Calculated properties

We ran RS-DDH on Cs1 H2 K1 Pt1 in R3m (at the lattice parameters of CsRbPtH2) and found that its calculated band gap Eg is 4.1 eV.
We ran DD-RSH-CAM on Mg1 O8 P2 Sn1 in C2/m and found that its calculated band gap Eg is 7.4 eV.
We ran HSE06 on CaYZn in I4mm and found that its bulk modulus B0 is 36 GPa.
We ran r2SCAN+rVV10 on Co1 Pt8 in I4/mmm (-0.75% isotropic strain within the (001) plane) and found that its N(E) within ~0.2 eV of EF is 1.021 states/eV per atom, its spin polarization near EF is -17.18 %, its highest spin moment of any atom is 2.330 μB, its total energy per atom referenced to zero strain is 1.485 meV per atom and its average in-plane stress (tensile positive) is -2.295 GPa.
We ran PET-OMAD-S+D3(BJ) (machine-learned potential) on Cl2 I1 Li1 in P6_3/mmc (remark: without LO-TO splitting) and found that its ω_max(Γ) is 312 1/cm.
We ran vdW-DF-cx on hexagonal perovskite caesium magnesium chloride and found that its calculated band gap Eg is 5.4 eV. In experiments on it, the band gap is 8.5 eV.
When Co3 Hf1 In3 Zn3 Zr2 in Imm2 is calculated with r2SCAN+rVV10, the volume is 16 Å^3/atom.
When CdLa2N2 in I4/mmm is calculated with PET-MAD-S 1.6 (machine-learned potential) (remark: doubtful: it relaxed to a cell whose proportions differ from the given one's by over 8%), the frequency of the lowest Γ-point optical mode (negative values denote imaginary frequencies) is 53.00 1/cm.
When Cd3 In1 La6 in Pmm2 is calculated with HISS, the volume is 33 Å^3/atom.
We ran r2SCAN on Be1 Co3 Ta2 in R-3m and found that its volume is 12 Å^3/atom.
We ran r2SCAN on ordered Zn0.75Cd0.25S0.25Se0.5Te0.25 in P1 (under uniaxial strain of +1.6% in the [001] direction) and found that its frequency of the lowest Γ-point optical mode (negative values denote imaginary frequencies) is 59.81 1/cm, its ⟨ε∞⟩ is 6.627 and its direction-averaged n(0) is 2.574.
When Li3 O4 Rh1 in Cmmm ((010) in-plane biaxial strain of +2%, no out-of-plane cell relaxation) is calculated with revPBE0, the maximum zone-centre vibrational frequency of the computational cell is 705.2 1/cm, the highest spin moment of any atom is 1.001 μB, the total energy per atom referenced to zero strain is 4.661 meV per atom and the average in-plane stress (tensile positive) is 3.968 GPa.
When Cl3 Cs2 Tl1 in Immm is calculated with AM05, the volume is 40 Å^3/atom.
When Cu1 Pd1 V3 in I4mm is calculated with HSE06, the N(E) within ~0.2 eV of EF is 0.552 states/eV per atom.
We ran PBEsol on Ba2 Ca1 Ga1 O1 in P4/mmm (remark: doubtful: the cell and its end members may not have kept one structure) and found that its E_mix (ref. Ca3GaO and Ba3GaO, both Pm-3m) is 12.84 meV per atom.
We ran PET-OMat-S (machine-learned potential) on ordered Sc0.75Al0.25N in R-3m (+1% isotropic strain within the (0001) plane) and found that its volume is 11 Å^3/atom.